According to vdW-DF-C09, the (10-11) surface of ilmenite-type ZnSnO3 (space group R-3) (17.5 Å film) has a computed minimum direct band gap of 1.357 eV. Measurements on bulk ZnSnO3 (R-3) find a band gap of 3.7 eV (powder, optical absorption).
According to r2SCAN, Nb on the Np site in monoclinic NpSi2 (neptunium disilicide) (space group C2/c, no. 15) (1/8 substitution) (remark: doubtful: the cell isn't fully relaxed) has a DOS within ~0.4 eV of E_F of 0.627 states/eV per atom, a spin polarization ratio near the Fermi energy of -1.76 %, a net magnetic moment of the simulation cell (spin only) of 4.109 μB and a largest local spin magnetic moment μ_spin of 3.735 μB.